First-principles data

Task: estimate the SevenNet-l3i5 (machine-learned potential) result for the scandium aluminum tantalum oxide ScAlTa2O8 (space group I-4).
Answer: lowest zone-center optical phonon frequency (negative if imaginary) -67.37 cm⁻¹

Task: estimate the HSE result for Cd5Be3S7Te (space group Cm) (uniaxially strained by -2% along [010]).
Answer: theoretical lowest direct bandgap 2.234 eV, energy relative to the unstrained structure 2.152 meV atom⁻¹ and applied uniaxial stress (σ > 0 for tension) -1.476 GPa

Q: What does rev-vdW-DF2 give for Zr2S2SeTe (space group Cm) (at 1 GPa)?
A: The V/N is 24.6 Å³/atom.

Q: What does LDA give for intermetallic FePd3 (space group Pmmn) (moments aligned in the same direction)?
A: The maximum local spin moment is 3.225 μB.
Experimentally, FePd3 (Pm-3m) has an ordered moment of 2.86 μB (for Fe, ordered alloy, neutron diffraction).

Task: estimate the GGA-PBEsol result for Ag2FeSnS4 (space group Fmm2).
Answer: V/N 21.8 Å³/atom
In experiments on Ag2FeSnS4 (I-42m), the volume is 22.57 Å³/atom (diffraction).

Task: estimate the PBEsol+DMFT result for the titanium gallium sulfide Ti6Ga2S (space group Fm-3m).
Answer: theoretical energy gap 0.00 eV

Task: estimate the HSE06+D3 result for HfZr2S5Te (space group P1) (biaxial ε_∥ = -1%, (001) plane).
Answer: V/N 24.5 Å³/atom

Q: What does PET-OMat-S (machine-learned potential) give for NbCr3CN3 (space group P3m1)?
A: The second-order elastic constant C44 is 186.3 GPa, the Hill-averaged Poisson ratio is 0.235, the longitudinal sound velocity v_l (polycrystalline) is 8.618 km/s, the transverse elastic wave velocity in the polycrystal is 5.070 km/s and the θ_D from the mean sound velocity is 801.4 K.

Q: What does PET-OMat-S+D3(BJ) (machine-learned potential) give for C5FeO5 (space group C2/c)?
A: The V/N is 15.8 Å³/atom.
In experiments on it, the volume is 16.01 Å³/atom (diffraction).

Task: estimate the GGA-PBEsol result for intermetallic EuHg (space group Pm-3m).
Answer: density 10.70 g/cm³, nearest-neighbor distance averaged over all atoms 3.287 angstrom, lattice parameter a 3.796 angstrom and mean distance d_avg of the 9 nearest atoms from the Hg site 3.344 angstrom
Measurements on it find a = 3.88 Å (diffraction).

Task: estimate the HSE result for the chromium molybdenum nitride CrMoN2 (space group P4/mmm) (at a pressure of 9 GPa) (remark: doubtful).
Answer: theoretical energy gap 0.00 eV

Task: estimate the GGA-PBEsol result for intermetallic TaTi2 (space group Fd-3m).
Answer: V/N 16.8 Å³/atom